First-principles data

rock-salt hafnium carbide
functional: PET-OMat-S (machine-learned potential)
shear modulus (Hill average): 168.4 GPa
Young's modulus (Hill average): 407.0 GPa
elastic constant C11: 490.8 GPa
elastic constant C12: 103.6 GPa
elastic constant C44: 153.4 GPa
Poisson's ratio (Hill average): 0.208
experiment: shear modulus = 179 GPa (ceramic, 298 K, self-bonded sintered compact), Young's modulus = 464 GPa, C11 = 500 GPa, C12 = 114 GPa (B1 NaCl, 298 K), C44 = 180 GPa, Poisson's ratio = 0.18 (298 K)

RuAl$_{5}$ (No. 167)
functional: PET-OMat-S (machine-learned potential)
shear modulus (Hill average): 44.51 GPa
Young's modulus (Hill average): 117.7 GPa
elastic constant C11: 171.4 GPa
elastic constant C12: 66.77 GPa
elastic constant C13: 78.73 GPa
elastic constant C33: 208.8 GPa

h-boron nitride (No. 194)
functional: DFT-LDA
shear modulus (Hill average): 98.90 GPa
Young's modulus (Hill average): 243.4 GPa
experiment: Young's modulus = 85.495 GPa (hexagonal, ceramic, 298 K, hot-pressed, parallel to pressing); BN (cubic, F-43m): shear modulus = 409 GPa

InAlAs$_{2}$ (No. 156)
functional: r2SCAN meta-GGA
shear modulus (Hill average): 35.04 GPa
Young's modulus (Hill average): 89.29 GPa
elastic constant C11: 116.0 GPa
elastic constant C12: 45.68 GPa
elastic constant C13: 32.69 GPa

TaNbTe$_{8}$ (No. 89)
functional: DFT (PBE)
shear modulus (Hill average): 20.50 GPa
Young's modulus (Hill average): 51.02 GPa
elastic constant C11: 73.14 GPa
elastic constant C12: 15.81 GPa
elastic constant C13: 8.90 GPa
elastic constant C33: 86.09 GPa

Ga2AlSb3 (Imm2)
functional: DFT (PBE)
shear modulus (Hill average): 29.06 GPa
Young's modulus (Hill average): 72.09 GPa

Zn$_{2}$SeTe (No. 156)
functional: PBE+D3(BJ)
shear modulus (Hill average): 11.64 GPa
Young's modulus (Hill average): 32.39 GPa
elastic constant C11: 71.77 GPa
elastic constant C12: 50.70 GPa
elastic constant C13: 28.88 GPa

W$_{2}$MoO$_{9}$ (No. 65)
functional: PET-OMAD-S (machine-learned potential)
shear modulus (Hill average): 108.0 GPa
Young's modulus (Hill average): 268.3 GPa